Calculated properties

[PBE] Sn4Hf3GeN8 in Pm, No. 6 (remark: doubtful: it includes the strain energy of another functional's geometry): formation energy = -0.45 eV per atom
[PBE] Mo2Au in P-3m1, No. 164: volume per atom = 16.5 A^3/atom
[PBEsol] AgGaTe2 in I-42d, (110) surface, 4.4 Å film: ⟨d_NN⟩ = 2.579 Å, film thickness measured between the outermost atomic centers = 3.312 Å, minimum interatomic distance = 2.535 Å
[PBEsol] ordered Ge0.5Si2.5N4 in I-4, No. 82, carbon substituting for nitrogen (next to 1 Ge and 2 Si), doped with 12.5% carbon: calculated largest E_g near the Fermi energy = 2.444 eV, calculated HOMO-LUMO energy gap ΔE_HL = 0.000 eV
[r2SCAN+D3(BJ)] ordered Hf0.5Zr0.5S2 in C2/m, No. 12, two-dimensional crystal, 2 monolayers: calculated min. direct gap = 1.473 eV
[r2SCAN+rVV10] As2SeS2 in Cm, No. 8: volume per atom = 22.4 A^3/atom
[PBE] NaLiY2Se4 in C2/m (remark: doubtful: it includes the strain energy of another functional's geometry): formation energy = -1.72 eV per atom
[LDA (VWN)] ZrTiNb in P-6m2: calculated bandgap = 0.00 eV
[PBE] CaBe2Ge2 in Cmme: D(E) averaged from about 0.4 eV below to about 0.4 eV above E_F = 0.152 states/eV per atom
[HSE06+D3(BJ)] Ga5AlAs6 in R3, No. 146, neutral aluminum vacancy, supercell size: 48 atoms (remark: doubtful): total magnetization of the cell = 1 Bohr magnetons
[PBE] BiSb in R3m, No. 160, (11-20) facet, 9.0-Å-thick slab: ionization potential (IP) = 4.37 eV
[SevenNet-0 (machine-learned potential)] Cu, substitutional nickel atom, 1 out of 27: substitution energy E_sub = 0.12 eV
[PBEsol] CrReO4 in P-43m, No. 215 (remark: doubtful: the moment doesn't fit the electron count, so bands are partly filled on this k-mesh): calculated HOMO-LUMO energy gap ΔE_HL = 0.000 eV
[HSE06@PBE] rock-salt AgCl, (001) facet, 8.2-Å-thick slab: calculated min. direct gap = 4.088 eV; vs expt.: bulk AgCl (Fm-3m): smallest direct gap 5.1 eV (roughly, at an unstated temperature, from the absorption edge)
[LAK] ordered K0.5Na0.5H, slab model of the (110) surface, ~10 Å slab cut parallel to the {100} planes of the cubic parent structure: conduction band minimum below the vacuum level = 0.62 eV
[PET-OMat-S+D3(BJ) (machine-learned potential)] ordered AlTe0.5Se0.5 in R3m, No. 160, neutral aluminum vacancy (next to 1 Al and 3 Te), 52-atom supercell, elemental reference states: E_f = 1.45 eV